## rutile tin dioxide(100), 7.2 Å thick film
HSE06@PBE results
theoretical smallest direct gap: 3.299 eV
expt.: bulk SnO2 (rutile, P42/mnm): band gap 3.8 eV (powder, UV-vis-NIR diffuse reflectance)

## BeZnO2 (space group I-42d), (110) surface, 6.1 Å film
HSE06@PBE results
theoretical smallest direct gap: 4.646 eV

## Hf2N2O (space group C2/m), (100) surface, 17.8 Å film
optB88-vdW results
theoretical smallest direct gap: 2.087 eV

## HInO2 (space group Pmn21), (100) surface, 6.7 Å film
r2SCAN results
theoretical smallest direct gap: 2.270 eV
expt.: HInO2 (Pmn21): optical gap 3.7 eV (at an unstated temperature, by diffuse reflectance, on a powder)